Simulation summary

crystal; symmetry; system; theory; remark; result; experimental value
FeSi-type manganese monosilicide; -; (001)-plane biaxial strain: -0.5%; DFT (PBE); -; net magnetic moment μ 0.5 Bohr magnetons per atom; unstrained MnSi (P213): saturation moment per atom 0.2 μB (below Curie temperature)
CaAl2ZrO6; P4/mmm; -; SCAN; -; calculated bandgap 2.2 eV; -
ordered Sn0.0625Si0.4375Ge0.5; P-4m2; under an applied pressure of 2 GPa; DFT (PBEsol); -; average volume per atom 22 Å³ per atom; -
hexagonal erbium disilicide; -; +2% uniaxial deformation along [0001]; r2SCAN+D4; -; net magnetic moment μ 0.8 Bohr magnetons per atom; -
ordered W3Ga0.5Al0.5; Pm-3; -; PET-OMat-S (machine-learned potential); -; average volume per atom 16 Å³ per atom; -
GeSi9; I-4; on the lattice of SnSi9; DFT (r2SCAN); -; calculated smallest direct gap 1.535 eV; -
alpha-quartz silica; P3221; -; DFT (r2SCAN); -; calculated bandgap 6.5 eV; band gap 9.0 eV (quartz, approximate)
Na3AsS4; I-43m; -; DFT (PBEsol); -; bulk modulus K 27 GPa; -
MnFeGaAs; P21; -; DFT (PBEsol); -; "shortest bond length from As to its first coordination sphere 2.322 angstrom; longest As–X distance (X = first-shell neighbor) 2.996 angstrom"; -
Fe2Co3Ni3; P-4m2; -; RPBE; -; average volume per atom 11 Å³ per atom; -
TaTiSi4; F222; -; DFT (PBE); -; near-Fermi-level density of states (DOS, window half-width ≈ 0.2 eV) 0.259 states/eV per atom; -
rutile germanium dioxide; -; -; PET-OMat-S+D3(BJ) (machine-learned potential); -; average volume per atom 10 Å³ per atom; volume 9.26 Å³/atom (diffraction)
GaPO4; I-4; -; r2SCAN0; -; calculated bandgap 7.9 eV; GaPO4 (P3121): band gap 7.1 eV
HfSeTe; -; two-dimensional structure; DFT (PBEsol); doubtful; electron work function 4.8 eV; -
SnTiO2Se; Pmm2; under an applied pressure of 5 GPa; DFT (PBEsol); -; average volume per atom 15 Å³ per atom; -
ordered In0.5Ga0.5S; P63mc; -; PBE+D3(BJ); -; "D_calc 4.337 g/cm^3; ⟨d_NN⟩ 2.441 angstrom; cell length a 3.721 angstrom; unit-cell edge length c 15.88 angstrom; mean distance d_avg of the 3 nearest atoms from the S site 2.441 angstrom"; -